compound; symmetry; case; method; remark; result; experiment
Ag4SSe; Amm2; -; DFT-PBE; -; "unit-cell parameter a 7.917 Å; lattice constant b 4.651 Å; unit-cell parameter c 7.712 Å"; -
Ge3N2O3; Cmcm; -; r2SCAN+rVV10; -; atomic volume 10.6 A^3/atom; -
TaMoS2Se2; P-6m2; Nb_Ta, 1 in 4; PBE+D3(BJ); -; "unit-cell parameter a 3.290 Å; unit-cell parameter c 12.28 Å; average bond length at the dopant site (6 nearest neighbors) 2.467 Å; lattice volume change on a per-atom basis -0.129 %"; -
In2GaAlN4; Pm; neutral V_N (next to 1 Al), 32-atom cell, from the pure elements; DFT-PBE; -; formation enthalpy 1.96 eV; -
GeSiO4(010); Cmmm; 12.4 Å film; DFT (LDA); doubtful: it includes the strain energy of another functional's geometry; surface energy γ 1.34 J m⁻²; -
Si2CN4(100); Aea2; 8.3 Å film; optB88-vdW; doubtful: it includes the strain energy of another functional's geometry; surface energy γ 1.43 J m⁻²; -
orthorhombic calcium dihydride; -; -; DFT-r2SCAN; -; atomic volume 11.8 A^3/atom; volume 11.98 Å³/atom (diffraction)
Ag; R-3m; (0001) surface, 4.7 Å film; DFT-PBEsol; doubtful; electronic density of states near the Fermi level (within about 0.2 eV) 0.299 states/eV per atom; -